DFT results

Task: estimate the hybrid DFT (HSE06) result for a Cr substitutional on Cu in Cu3Au-type Cu₃Pt (substitution level 1/24).
Answer: substitutional energy -0.02 eV

Task: estimate the DFT (r2SCAN) result for a Bi substitutional on Sn in SnSi₄ (C2/m, monoclinic) (dopant: Bi, 25%).
Answer: computed maximum bandgap in the neighbourhood of the Fermi energy 0.273 eV and computed electronic gap between occupied and empty levels 0.000 eV

Q: What does DFT-PBEsol give for a neutral interstitial B atom in CuIr₃La₂P₄ (P-4m2, tetragonal) (supercell size: 30 atoms)?
A: The maximum atomic displacement in the host lattice is 0.519 Å.

In the lab, FeS2 (Pnnm) shows a volume of 13.61 Å³/atom (diffraction).
Task: estimate the DFT (r2SCAN) result for marcasite FeS₂ (Pnnm, orthorhombic).
Answer: volume 13.5 Å³/atom

Task: estimate the hybrid DFT (HSE06) result for a Hf substitutional on Nb (6-fold site) in Nb₂AlLuO₈ (P1, triclinic) (substitution level 1/6).
Answer: computed maximum bandgap in the neighbourhood of the Fermi energy 2.729 eV, computed electronic gap between occupied and empty levels 2.729 eV, total magnetization of the cell 1 Bohr magnetons and maximum local spin moment 0.756 Bohr magnetons

Task: estimate the MS1 result for the NiPd₃ (100) surface (I4/mmm, tetragonal) (3.8 Å thin film).
Answer: work function φ 4.81 eV

Task: estimate the WC result for the WSrBa₂O₆ (010) surface (C2/m, monoclinic) (12.0 Å thin film).
Answer: ionization potential (IP) 4.64 eV

Q: What does DFT (r2SCAN) give for the InCuPdTi (110) surface (F-43m, cubic) (11.1 Å thin film)?
A: The average nearest-neighbor distance is 2.673 Å, the extent of the slab's atomic coordinates along the surface normal is 9.196 Å and the minimum distance between any two atoms is 2.624 Å.